Computed values

crystal & space group & system & lab value & theory & remark & result \\
\hline
Si$_{3}$C & No. 44 & - & - & r2SCAN meta-GGA & without LO-TO splitting & highest Γ-point phonon frequency 678 cm-1 \\
Hf2TiSSe5 & P3m1 & - & - & HSE06+D3(BJ) & - & computed minimum direct energy gap 0.782 eV \\
BaCuAlSi$_{2}$ & No. 119 & - & - & r2SCAN meta-GGA & - & average volume per atom 19.8 Å3/atom \\
BaAl2PbO6 & R-3 & - & - & DFT (PBEsol) & - & effective mass of electrons 0.47 m0 \\
Hf$_{2}$SnGeO$_{8}$ & No. 35 & - & - & DFT (PBEsol) & without LO-TO splitting & highest Γ-point phonon frequency 780 cm-1 \\
Cu4Hg2SiGeS8 & Pm & +0.5% uniaxial strain along [100] & - & DFT (PBEsol) & without LO-TO splitting & highest Γ-point phonon frequency 493 cm-1 \\
Mg$_{3}$N$_{2}$ & No. 194 & +1% biaxial strain in the (0001) plane & unstrained Mg3N2 (Ia-3): band gap = 2.8 eV & HSE06 hybrid DFT & - & computed band gap 2.50 eV \\
Al$_{5}$PAs$_{4}$ & No. 82 & - & - & DFT (PBEsol) & - & static ε$_{r}$ 11.3 \\